[r2SCAN] Ge1 Na2 Sn1 Zn2 in P-6m2 (remark: doubtful): density of states within about 0.2 eV of the Fermi energy = 0.362 states/eV per atom
[HSE06] N1 Nb1 O2 Sr1 in Ima2, at 5 GPa: calculated minimum direct band gap = 2.530 eV; vs experiment: N1 Nb1 O2 Sr1 (perovskite, I4/mcm) at ambient pressure: band gap = 1.8 eV (powder, UV-vis diffuse reflectance spectroscopy)
[r2SCAN-L] Nb3Au in Pm-3n: V/N = 17.9 Å3/atom; vs experiment: volume = 17.66 Å³/atom (diffraction)
[PBEsol] Cu2 Nb1 Rh2 W1 in Imm2 (remark: without LO-TO splitting): highest optical phonon frequency at Γ = 395 1/cm
[PBEsol] As1 Be2 N3 in Cmc2_1 (remark: doubtful: two programs disagree under PBEsol): enthalpy of formation = -0.62 eV per atom
[PBE0] Rb2CdSi in Cmcm: calculated bandgap energy = 1.24 eV
[r2SCAN] Co2 Ge2 Pd1 in P4/mbm: V/N = 12.7 Å3/atom
[PET-OMAD-S+D3(BJ) (machine-learned potential)] Ge3 P4 Sn1 in R-3m: bulk modulus K = 49 GPa